1. Na2Tl [P-3m1, trigonal]: DFT (r2SCAN) average volume per atom 28.0 Å³ per atom; vs lab value: Na2Tl (C2221): volume = 30.14 Å³/atom (diffraction)
2. PbCd2O4 [Pbam]: DFT (r2SCAN) average volume per atom 13.4 Å³ per atom
3. K5Sn2Bi2H3 [P3m1, trigonal]: rev-vdW-DF2 average volume per atom 31.2 Å³ per atom
4. K3Rh(OH)6 [R-3c, rhombohedral]: r²SCAN+rVV10 average volume per atom 11.0 Å³ per atom
5. GaAsO3 [P63mc, hexagonal]: DFT (r2SCAN) average volume per atom 13.1 Å³ per atom
6. LiReO4 [F-43m, cubic]: DFT (r2SCAN) average volume per atom 25.1 Å³ per atom; vs lab value: LiReO4 (P-1): volume = 14.47 Å³/atom (diffraction)
7. Rb2HgTe2 [C2/m, monoclinic]: r²SCAN+rVV10 average volume per atom 44.9 Å³ per atom
8. LaRu2P2 [I4/mmm, tetragonal]: DFT (r2SCAN) average volume per atom 17.8 Å³ per atom
9. RbPt [Cmcm]: r²SCAN+rVV10 average volume per atom 32.9 Å³ per atom
10. LiPd2H [I4/mmm]: DFT (r2SCAN) average volume per atom 10.9 Å³ per atom
11. K2VO2N [Cmce, orthorhombic]: r²SCAN+rVV10 average volume per atom 16.8 Å³ per atom
12. RbTeO3 [R3m]: DFT (r2SCAN) average volume per atom 14.7 Å³ per atom
13. Cs6TlPb8 [R-3, rhombohedral]: r²SCAN+rVV10 average volume per atom 48.4 Å³ per atom
14. Th2Sb3Se [P4mm]: DFT (PBEsol) average volume per atom 27.4 Å³ per atom
15. Ca3BeTiN4 [Pnna, orthorhombic]: DFT (PBEsol) average volume per atom 13.2 Å³ per atom
16. LaRh2Si2 [I4/mmm, tetragonal]: DFT (r2SCAN) average volume per atom 17.6 Å³ per atom
17. Nb3GeC [Cmcm, orthorhombic]: DFT (r2SCAN) average volume per atom 14.8 Å³ per atom
18. ZnSeO3 [P21/c, monoclinic]: DFT (r2SCAN) average volume per atom 13.5 Å³ per atom; vs lab value: ZnSeO3 (Pbca): volume = 13.40 Å³/atom (diffraction)
19. SbBr3 [Pnma, orthorhombic]: r²SCAN+rVV10 average volume per atom 33.2 Å³ per atom; vs lab value: volume = 34.31 Å³/atom (diffraction)
20. CsAsF6 [R-3, rhombohedral]: DFT (r2SCAN) average volume per atom 17.0 Å³ per atom
21. Li2BiInS4 [C2/c, monoclinic]: DFT (r2SCAN) average volume per atom 20.3 Å³ per atom
22. NdRe2B2 [Fddd]: DFT (r2SCAN) average volume per atom 15.4 Å³ per atom
23. LuSF [P213, cubic]: DFT (r2SCAN) average volume per atom 17.8 Å³ per atom; vs lab value: LuSF (R-3m): volume = 18.72 Å³/atom (diffraction)
24. RaBaZnN2 [C2/m, monoclinic]: r²SCAN+rVV10 average volume per atom 19.6 Å³ per atom